| Compound | Space group | Case | lab value | Functional | Remark | Result |
|---|---|---|---|---|---|---|
| Cu<sub>3</sub>PSb | P-6m2, no. 187 | - | - | revPBE+D3(BJ) | - | atomic volume 18 Å³/atom |
| cubic GeTe | Fm-3m, no. 225 | - | volume = 27.27 Å³/atom (diffraction) | r²SCAN | - | atomic volume 27 Å³/atom |
| MoS2 | - | sheet, +3% uniaxial strain along a shortest lattice vector | - | HSE | - | ionization potential (IP) 6.3 eV |
| Cs2SnBrClI4 | I4mm | +3% biaxial strain in the (001) plane | - | r²SCAN | doubtful | orientationally averaged effective hole mass (harmonic average) 0.964 m0 |
| MoSeTe | - | two-dimensional crystal, -1.5% uniaxial strain along a shortest lattice vector | - | GGA-PBE | without LO-TO splitting | highest-frequency Γ mode without LO–TO splitting 317 cm-1 |
| Sr2Mn2SiGe | Pmm2 | - | - | GGA-PBEsol | - | net magnetization 1.3 μB per atom |
| AuB<sub>3</sub>O<sub>6</sub> | C2, no. 5 | - | - | GGA-PBE | - | mass density 4.341 g/cm3; mean nearest-neighbour distance 1.446 Å; a 6.543 Å; lattice constant b 6.167 Å; c-axis length 6.206 Å; lattice parameter β (conventional cell) 96.27 deg |
| Li<sub>2</sub>NbOsS<sub>6</sub> | R-3, no. 148 | at 6 GPa | - | GGA-PBEsol | - | a 5.929 Å; c-axis length 15.58 Å; mass density 5.139 g/cm3; mean nearest-neighbour distance 2.325 Å; shortest Nb–X distance (X in the first shell) 2.390 Å; distance from niobium to the furthest atom in its first coordination sphere 2.390 Å |
| MgHg<sub>2</sub>O<sub>3</sub> | Cmc2<sub>1</sub>, no. 36 | - | - | MACE-MPA-0 (machine-learned potential) | - | incompressibility 97 GPa |
| HfCrN<sub>2</sub> | P-6m2, no. 187 | on the lattice of HfTiN2 | - | DFT-LDA | doubtful | average Fermi velocity 2.896 10⁵ m/s |
| RbCdF<sub>3</sub> | Pm-3m, no. 221 | - | - | DFT-LDA | - | E<sub>form</sub> -2.6 eV per atom |
| ScSr<sub>2</sub>VO<sub>6</sub> | P4/mmm, no. 123 | at 6 GPa | - | GGA-PBE | - | atomic volume 12 Å³/atom |
| MgIn<sub>3</sub> | Pm-3m, no. 221 | - | - | GGA-PBEsol | - | lowest zone-center optical phonon frequency (negative if imaginary) 65.79 cm-1 |
| CdCl2 | - | sheet | - | r2SCAN+rVV10 | - | computed VBM–CBM gap 4.8 eV |
| ordered Hf<sub>0.75</sub>Ti<sub>0.25</sub>Se<sub>2</sub> | P-4m2, no. 115 | - | - | HSEsol | - | computed VBM–CBM gap 0.7 eV |
| ordered Hf<sub>0.5</sub>Zr<sub>0.5</sub>GeO<sub>4</sub> | I-4, no. 82 | - | - | SevenNet-l3i5 (machine-learned potential) | - | E<sub>form</sub> -2.5 eV per atom |